crystal, symmetry, system, theory, remark, result, experimental value
VNbSe4, P21/c, "(001) surface, 11.5 Å film", PBEsol, -, total magnetic moment per atom 0.1 μB per atom, -
In3GaTeSe3, P3m1, "Hg_In (next to 1 In and 3 Te), 1 of 12 replaced", LDA, doubtful, net magnetic moment of the simulation cell (spin only) 0.336 μ_B; maximum site-projected spin moment 0.046 μ_B, -
platinum digermanide (PtGe2), Pnnm, "(010) surface plane, thickness t = 15.5 Å", revPBE, doubtful: it includes the strain energy of another functional's geometry, surface energy σ 1.1 J m⁻², -
fluorite-type LuH2, Fm-3m, "neutral H vacancy, 24-atom cell", r²SCAN, -, average outward breathing displacement of the defect's nearest neighbours -0.009 Å; displacement d_max of the most displaced host atom 0.028 Å, -
NbWS4, Pmma, "W_Nb^{×}, 24-atom supercell, elemental reference states", PET-MAD-S 1.6 (machine-learned potential), doubtful: it includes the strain energy of another functional's geometry, defect formation enthalpy ΔHf 0.7 eV, -
ordered Sc0.6Al0.4N, C2/m, -, PBE, -, atomic volume 10 Å³/atom, -
Ti8C5, R-3m, "H_i^{×}, 26-atom simulation cell", PBE, -, density of states within about 0.4 eV of the Fermi energy 0.480 states/eV per atom, -
manganese monotelluride (MnTe), P63/mmc, -, HSE06, -, computed VBM–CBM gap 0.0 eV, "MnTe (B8, P63/mmc): optical gap 1.3 eV"
Na2NBr, P-6m2, "C_N, 1 of 8 replaced", PBEsol, -, density of states within about 0.4 eV of the Fermi energy 0.268 states/eV per atom, -
InScGa2O6, R3, -, PBEsol, -, E_f -2.2 eV atom⁻¹, -
ilmenite lithium metaniobate, -, -, PBE, -, E_f -2.6 eV atom⁻¹, LiNbO3 (R3c): formation enthalpy -1338 kJ/mol
Sn3MoO8, Immm, -, PBEsol, -, atomic volume 12 Å³/atom, -
Sc3Cu2AuSi3, Amm2, -, vdW-DF2, -, E_f -0.5 eV atom⁻¹, -
TaV2W3, Cmmm, "(010) surface, 6.7 Å film", PET-OMat-S (machine-learned potential), -, surface energy σ 2.8 J m⁻², -
gamma-indium(II) selenide, R3m, "2D form, layer count 2", HSE06@PBE, -, computed smallest direct gap 1.677 eV, "bulk InSe (rhombohedral, R3m): smallest direct gap 1.35 eV"
1T-stannic sulfide, -, -, HSE06@PBE, -, computed VBM–CBM gap 2.0 eV, "band gap 2.25 eV (2H polytype, hexagonal layered, single crystal, 300 K, FTIR optical absorption)"
RbReN2F2, C2/c, -, PET-MAD-S 1.6 (machine-learned potential), -, VRH shear modulus G 17.25 GPa; VRH Young's modulus 44.72 GPa; highest phonon frequency at q = 0 for the cell used in the calculation 1066 1/cm, -
Zr3Si2, -, "(100) film, about 11 Å thick", PBE, -, vacuum work function 3.5 eV, -
ordered Ge0.25Si0.75, Pmn21, -, PBE, -, atomic volume 21 Å³/atom, -
Ta2W2MoN5, P3m1, -, PBEsol, -, density of states within about 0.4 eV of the Fermi energy 0.409 states/eV per atom, -
BiSbSe2Te, R3m, "sheet, 1 layer", PBE+D3(BJ), -, E_f -0.2 eV atom⁻¹, -
BiIn2SbTe6, -, 2D form, PBEsol+D3(BJ), doubtful, ionisation energy 5.2 eV, -
ordered RbBr0.5I0.5, P4/mmm, "(110) surface plane, thickness t = 17.7 Å", PBEsol, -, ⟨dNN⟩ 3.478 Å; film thickness t from the outermost nuclear positions 14.56 Å; minimum distance between any two atoms 3.372 Å, -
Al2Ga2SbAs3, Cmm2, -, GFN1-xTB (tight binding), -, bulk elastic modulus 60 GPa, -